crystal & symmetry & case & method & remark & result & observed \\
\hline
GeTe (germanium telluride) & P63/mmc & - & DFT (PBE) & - & shear modulus (Hill average) 29.12 GPa; Young's modulus (Hill average) 72.52 GPa; energy relative to the R3m structure 70.22 meV/atom; Poisson's ratio (Hill average) 0.245; longitudinal speed of sound in a polycrystal 3.775 km/s; transverse speed of sound in a polycrystal 2.193 km/s & GeTe (R3m): shear modulus 20 GPa (resonant ultrasound spectroscopy at room temperature), longitudinal speed of sound 3.3 km/s (polycrystal, resonant ultrasound spectroscopy), transverse speed of sound 1.8 km/s (polycrystal, resonant ultrasound spectroscopy); GeTe (rhombohedral, R3m): Young's modulus 58.5 GPa (ceramic, 300 K, derived from ultrasonic sound velocities), Poisson's ratio 0.25 (ceramic, 300 K, derived from ultrasonic sound velocities) \\
In5AlAs6 & P-4m2 & - & PET-MAD-S 1.6 (machine-learned potential) & - & shear modulus (Hill average) 26.57 GPa; Young's modulus (Hill average) 69.12 GPa; elastic constant C11 98.54 GPa; elastic constant C12 27.54 GPa; elastic constant C13 46.66 GPa; elastic constant C33 80.85 GPa & - \\
BaSrHfNbO6 & Pmmm & - & MACE-MPA-0 (machine-learned potential) & - & shear modulus (Hill average) 78.50 GPa; Young's modulus (Hill average) 201.7 GPa; Poisson's ratio (Hill average) 0.285; longitudinal speed of sound in a polycrystal 6.154 km/s; transverse speed of sound in a polycrystal 3.377 km/s; elastic Debye temperature 461.9 K & - \\
Ca2TiMnO6 & Fm-3m & on the lattice of Sr2TiMnO6 & DFT (PBEsol) & - & shear modulus (Hill average) 97.34 GPa; Young's modulus (Hill average) 242.4 GPa; elastic constant C11 297.7 GPa; elastic constant C12 89.04 GPa; elastic constant C44 92.94 GPa; largest spin moment on one atom 2.600 μB & - \\
PtAuSn8 & C222 & - & SevenNet-0 (machine-learned potential) & - & shear modulus (Hill average) 8.61 GPa; Young's modulus (Hill average) 24.51 GPa & - \\
CsLaCl4 & R-3m & at the lattice parameters of CsLuCl4 & SevenNet-l3i5 (machine-learned potential) & - & shear modulus (Hill average) 11.16 GPa; Young's modulus (Hill average) 30.22 GPa; elastic constant C11 50.52 GPa; elastic constant C12 33.26 GPa; elastic constant C13 25.32 GPa; elastic constant C33 44.94 GPa & - \\
cubic rubidium lead bromide & Pm-3m & - & DFT-LDA & - & shear modulus (Hill average) 9.18 GPa; Young's modulus (Hill average) 24.49 GPa; elastic constant C11 60.50 GPa; elastic constant C12 6.50 GPa; elastic constant C44 3.55 GPa & - \\
Cu2NF & P-4m2 & - & PET-MAD-S 1.6 (machine-learned potential) & - & shear modulus (Hill average) 10.88 GPa; Young's modulus (Hill average) 31.64 GPa; elastic constant C11 129.4 GPa; elastic constant C12 88.99 GPa; elastic constant C13 95.28 GPa; elastic constant C33 256.0 GPa & - \\
FeCu3 & P4/mmm & - & PET-OMat-S (machine-learned potential) & doubtful & shear modulus (Hill average) 40.11 GPa; Young's modulus (Hill average) 109.2 GPa; Poisson's ratio (Hill average) 0.361; longitudinal speed of sound in a polycrystal 4.653 km/s; transverse speed of sound in a polycrystal 2.167 km/s; elastic Debye temperature 317.5 K & - \\
Ga3BAs3Sb & Cm & - & PET-OMat-S+D3(BJ) (machine-learned potential) & - & shear modulus (Hill average) 37.51 GPa; Young's modulus (Hill average) 95.51 GPa; Poisson's ratio (Hill average) 0.273; Vickers hardness (empirical estimate) 5.663 GPa; longitudinal speed of sound in a polycrystal 4.718 km/s; transverse speed of sound in a polycrystal 2.635 km/s & - \\
cubic cadmium sulfide & F-43m & - & DFT (PBE) & - & shear modulus (Hill average) 16.38 GPa; Young's modulus (Hill average) 44.63 GPa; elastic constant C44 23.58 GPa; transverse speed of sound in a polycrystal 1.892 km/s; elastic Debye temperature 213.6 K & CdS (P63mc): Young's modulus 45 GPa, transverse speed of sound 1.79 km/s; CdS (hexagonal, P63mc): shear modulus 15 GPa (293 K, polycrystal average from single-crystal data); CdS (wurtzite, P63mc): Debye temperature 219.32 K (from elastic constants) \\
Mg2PI & P3m1 & - & PET-OMAD-S (machine-learned potential) & - & shear modulus (Hill average) 10.26 GPa; Young's modulus (Hill average) 27.15 GPa; elastic constant C11 60.02 GPa; elastic constant C12 31.82 GPa; elastic constant C13 9.38 GPa; elastic constant C33 30.90 GPa & - \\
Ti3NbC4 & P-43m & - & GFN1-xTB (tight binding) & - & shear modulus (Hill average) 30.79 GPa; Young's modulus (Hill average) 87.42 GPa; elastic constant C11 228.8 GPa; elastic constant C12 157.5 GPa; elastic constant C44 27.91 GPa & Ti0.75Nb0.25C (alloy, Fm-3m): Young's modulus 497 GPa (nanoindentation) \\
FeCoNi2 & Pmm2 & - & EAM (force field) & - & shear modulus (Hill average) 63.62 GPa; Young's modulus (Hill average) 168.5 GPa; Poisson's ratio (Hill average) 0.325; longitudinal speed of sound in a polycrystal 5.322 km/s; transverse speed of sound in a polycrystal 2.713 km/s; elastic Debye temperature 405.1 K & - \\
RuMnO4 & Pmmm & - & SevenNet-l3i5 (machine-learned potential) & - & shear modulus (Hill average) 68.95 GPa; Young's modulus (Hill average) 181.5 GPa & - \\
BaTaAsO2 & P4/mmm & - & SevenNet-l3i5 (machine-learned potential) & - & shear modulus (Hill average) 66.07 GPa; Young's modulus (Hill average) 170.0 GPa; elastic constant C11 268.9 GPa; elastic constant C12 142.7 GPa; elastic constant C13 35.99 GPa; elastic constant C33 247.4 GPa & - \\